First-principles data

CdZrP2 (P3m1), titanium replacing zirconium, substitution level 1/9 / PBEsol / unit cell dimension a 4.330 angstrom / lattice constant c 5.459 angstrom / avg. dopant–NN distance (5 neighbors) 2.545 angstrom / change in average atomic volume -1.033 %
Ag3Sn (R-3m) / r2SCAN / unit cell dimension a 5.969 angstrom / lattice constant c 7.320 angstrom / density 9.755 g/cc / mean NN distance 2.985 angstrom / mean Sn–neighbor distance (12 nearest neighbors) 2.986 angstrom [experiment: Ag3Sn (Cu3Ti type (oP8), Pmmn): density = 9.93 g/cm³]
Al2O3 (Pbcn) / PBE / unit cell dimension a 7.091 angstrom / unit-cell edge length b 4.848 angstrom / lattice constant c 4.988 angstrom
HfNb3Al2C2 (P3m1), Ga substituting for Al (next to 6 Al, 3 Hf and 3 Nb), 25% Ga / PBE / unit cell dimension a 3.154 angstrom / lattice constant c 13.99 angstrom / avg. dopant–NN distance (12 neighbors) 3.022 angstrom / change in average atomic volume -0.233 %
Ge6S2SeTe3 (P1) / PBEsol / unit cell dimension a 4.007 angstrom / unit-cell edge length b 6.855 angstrom / lattice constant c 10.78 angstrom
In5AlSb6 (Pmm2), Si substituting for Sb (site 2 of 4), 1 in 12 / PBEsol / unit cell dimension a 4.520 angstrom / unit-cell edge length b 13.52 angstrom / lattice constant c 6.449 angstrom / avg. dopant–NN distance (4 neighbors) 2.541 angstrom / change in average atomic volume -2.491 %
InYAl2N4 (P3m1) / PBE / unit cell dimension a 3.396 angstrom / lattice constant c 11.08 angstrom / density 4.709 g/cc / mean NN distance 1.982 angstrom / minimum nearest-neighbour distance 1.875 angstrom
PdSeS (Pca21) / PBEsol / unit cell dimension a 5.637 angstrom / unit-cell edge length b 7.309 angstrom / lattice constant c 5.722 angstrom / density 6.127 g/cc / mean NN distance 2.280 angstrom / minimum nearest-neighbour distance 2.253 angstrom
BaSrZrTiO6 (I-4), yttrium replacing zirconium, substitution level 1/4 / PBEsol / unit cell dimension a 5.737 angstrom / lattice constant c 8.179 angstrom / avg. dopant–NN distance (6 neighbors) 2.200 angstrom / change in average atomic volume 1.717 %
C15 YIr2, copper replacing iridium, substitution level 1/16 / PBEsol / unit cell dimension a 7.480 angstrom / avg. dopant–NN distance (6 neighbors) 2.617 angstrom / change in average atomic volume -0.633 %
AlB2-type NbB2 (P6/mmm), Zr substituting for Nb, 1 in 8 / r2SCAN / unit cell dimension a 3.109 angstrom / lattice constant c 3.351 angstrom / avg. dopant–NN distance (12 neighbors) 2.471 angstrom / change in average atomic volume 1.290 %
LiCoSc2 (Fm-3m) / r2SCAN / unit cell dimension a 6.414 angstrom
MoO3-II, tantalum replacing molybdenum, substitution level 1/8 / rev-vdW-DF2 / unit cell dimension a 3.905 angstrom / unit-cell edge length b 3.722 angstrom / lattice constant c 7.257 angstrom / avg. dopant–NN distance (4 neighbors) 1.924 angstrom / change in average atomic volume 0.485 %
Pb2SSe (R-3m) / PBE / unit cell dimension a 4.318 angstrom / lattice constant c 21.16 angstrom / density 7.661 g/cc / mean NN distance 3.035 angstrom / minimum nearest-neighbour distance 3.015 angstrom
Zr2PtNi (P21/m) / PBE / unit cell dimension a 5.399 angstrom / unit-cell edge length b 4.206 angstrom / lattice constant c 6.752 angstrom / density 9.965 g/cc / mean NN distance 2.721 angstrom / lattice parameter β (conventional cell) 108.5 deg
zincite (ZnO) / PBEsol / unit cell dimension a 3.238 angstrom / lattice constant c 5.226 angstrom / density 5.697 g/cc / mean NN distance 1.973 angstrom / minimum nearest-neighbour distance 1.973 angstrom [experiment: a = 3.25, c = 5.213 Å (wurtzite, 298 K), density = 5.67 g/cm³ (298 K)]
GaTe, bromine replacing tellurium in a sheet, substitution level 1/18 / PBE / unit cell dimension a 4.147 angstrom / thickness d from the bottommost to the topmost atom 5.067 angstrom / avg. dopant–NN distance (3 neighbors) 2.727 angstrom / areal strain based on area per atom 0.617 %
Ba2CaMoO6 (Fm-3m) / r2SCAN / unit cell dimension a 8.403 angstrom / density 5.673 g/cc / mean NN distance 2.169 angstrom / mean Ba–neighbor distance (12 nearest neighbors) 2.976 angstrom [experiment: a = 8.378 Å (cubic rock-salt-ordered double perovskite, 300 K, synchrotron X-ray and TOF neutron powder diffraction)]
MoGeSi (I4mm), Mn substituting for Mo, 1 in 9 / PBEsol / unit cell dimension a 3.232 angstrom / lattice constant c 7.983 angstrom / avg. dopant–NN distance (10 neighbors) 2.618 angstrom / change in average atomic volume -1.112 %
TiSi (Cmmm), scandium replacing titanium, substitution level 1/16 / r2SCAN / unit cell dimension a 3.679 angstrom / lattice constant c 3.817 angstrom / avg. dopant–NN distance (12 neighbors) 2.809 angstrom / change in average atomic volume 1.147 %
Si7C3Ge4 (Imm2), gallium replacing silicon (site 6 of 7), 14.3% Ga doping / PBEsol / unit cell dimension a 3.350 angstrom / unit-cell edge length b 3.610 angstrom / lattice constant c 36.82 angstrom / avg. dopant–NN distance (2 neighbors) 2.070 angstrom / change in average atomic volume 0.811 %
TiCu (P-6m2) / PBEsol / unit cell dimension a 2.655 angstrom / lattice constant c 4.527 angstrom / density 6.695 g/cc / mean NN distance 2.655 angstrom / minimum nearest-neighbour distance 2.655 angstrom [experiment: TiCu (amorphous): density = 6.25 g/cm³]
chalcopyrite LiInTe2 (I-42d) / PBEsol / unit cell dimension a 6.426 angstrom / lattice constant c 12.56 angstrom / density 4.829 g/cc / mean NN distance 2.748 angstrom / mean In–neighbor distance (4 nearest neighbors) 2.788 angstrom [experiment: a = 6.418, c = 12.498 Å (chalcopyrite), density = 4.87 g/cm³ (tetragonal)]
ordered Ge0.5Si2.5N4 (I-4), sulfur replacing nitrogen (next to 1 Ge and 2 Si), substitution level 1/16 / PBEsol / unit cell dimension a 6.564 angstrom / lattice constant c 6.724 angstrom / avg. dopant–NN distance (3 neighbors) 2.198 angstrom / change in average atomic volume 4.697 %
cubic InN, zinc replacing indium, substitution level 1/16 / PBEsol / unit cell dimension a 4.952 angstrom / avg. dopant–NN distance (4 neighbors) 2.046 angstrom / change in average atomic volume -1.548 %
Zn4Sn2SiGeN8 (P1) / r2SCAN / unit cell dimension a 5.297 angstrom / unit-cell edge length b 5.604 angstrom / lattice constant c 6.529 angstrom / density 6.099 g/cc / mean NN distance 1.894 angstrom / mean Sn–neighbor distance (4 nearest neighbors) 2.061 angstrom
Hf4ZrTi2IrSi8 (Pm), aluminum replacing silicon (site 8 of 8), substitution level 1/16 / r2SCAN / unit cell dimension a 6.622 angstrom / unit-cell edge length b 3.790 angstrom / lattice constant c 10.27 angstrom / avg. dopant–NN distance (9 neighbors) 2.675 angstrom / change in average atomic volume 0.548 %
MgScGaO4 (R3m), gold replacing magnesium, substitution level 1/4 / r2SCAN / unit cell dimension a 3.334 angstrom / lattice constant c 25.29 angstrom / avg. dopant–NN distance (4 neighbors) 2.212 angstrom / change in average atomic volume 2.759 %
CdSn5S6 (Pm) / r2SCAN+rVV10 / unit cell dimension a 5.956 angstrom / unit-cell edge length b 3.999 angstrom / lattice constant c 12.08 angstrom
YInScAlO6 (R3), Sn substituting for Al, 1 in 4 / r2SCAN / unit cell dimension a 5.413 angstrom / lattice constant c 13.91 angstrom / avg. dopant–NN distance (6 neighbors) 2.060 angstrom / change in average atomic volume 2.964 %
BAs (I-4m2), -0.8% biaxial strain in the (001) plane / PBE / unit cell dimension a 3.381 angstrom / lattice constant c 4.834 angstrom
Ni2B (I4/mcm) / PBEsol / unit cell dimension a 4.921 angstrom / lattice constant c 4.210 angstrom / density 8.352 g/cc / mean NN distance 2.109 angstrom / minimum nearest-neighbour distance 2.105 angstrom [experiment: a = 4.99, c = 4.244 Å (CuAl2 type), density = 7.9 g/cm³ (CuAl2 type)]